Simulation summary

1. In5Bi2Sb in I4/mcm, no spin: r²SCAN+rVV10 computed band gap 0.00 eV
2. monoclinic CsAg2AuTe2 in C2/m: G0W0 with spin-orbit coupling computed band gap 1.08 eV
3. triclinic Mg8Hg3RuS12 in P1: HSE06 hybrid DFT computed band gap 1.94 eV
4. tetragonal Li2HgHfF8 in I-4: HSE06 hybrid DFT computed band gap 6.07 eV
5. monoclinic Hg7Zn24SnS32 in Cm: r²SCANh computed band gap 1.50 eV
6. orthorhombic ordered Zr0.4Ti0.6SnO3 in Pmm2: r2SCAN meta-GGA computed band gap 1.56 eV
7. monoclinic tetraphosphorus hexasulfide in P2_1/m: HSE06 hybrid DFT computed band gap 3.10 eV
8. Zn12Mo11TeO48 in C2: r²SCANh computed band gap 3.47 eV
9. orthorhombic ordered Sc2W0.125Mo0.875O6 in Fmmm: r²SCANh computed band gap 2.97 eV
10. cubic ordered ZnTe0.75Se0.25 in P-43m: r²SCAN+rVV10 computed band gap 1.58 eV
11. monoclinic Ga2Al2SiO8 in C2/m: r2SCAN meta-GGA computed band gap 4.17 eV
12. RbTi3NbO9 in Pmn21: HSE06 hybrid DFT computed band gap 4.09 eV
13. ScAl3N4 in Amm2: r²SCANh computed band gap 4.11 eV
14. triclinic Li8NbO6 in P-1: HSE06 hybrid DFT computed band gap 1.94 eV
15. rhombohedral CdInAsS in R3m: DD-RSH-CAM with spin-orbit coupling computed band gap 0.97 eV
16. cubic ordered Mg0.75Zn0.25S in P-43m: HSE06 hybrid DFT computed band gap 4.15 eV
17. Cs2Zn3SnP4 in Ibam: HSE06 hybrid DFT computed band gap 0.94 eV
18. tetragonal ordered ZnSe0.8S0.2 in I-4: r²SCAN+rVV10 computed band gap 2.00 eV [measured: ZnSe0.8S0.2 (P63mc): band gap = 2.84 eV (nanostructure, UV-vis absorption edge)]
19. ScPdSi in Pnma: r2SCAN meta-GGA computed band gap 0.00 eV [measured: band gap = 0 eV (a metal, no gap)]
20. cubic Ca4AgIn12 in Im-3m: r2SCAN meta-GGA computed band gap 0.00 eV
21. tetragonal strontium gallium tantalate in I4/m: DD-r²SCANH with spin-orbit coupling computed band gap 6.60 eV
22. wurtzite MgSe in P63mc: HSE06+D3 computed band gap 3.81 eV [measured: MgSe (zincblende, F-43m): band gap = 4.0 eV]
23. monoclinic Gd3BiO3 in C2/m: r2SCAN meta-GGA computed band gap 0.59 eV
24. orthorhombic BaTi3Nb4O17 in Cmcm: HSE06 hybrid DFT computed band gap 3.84 eV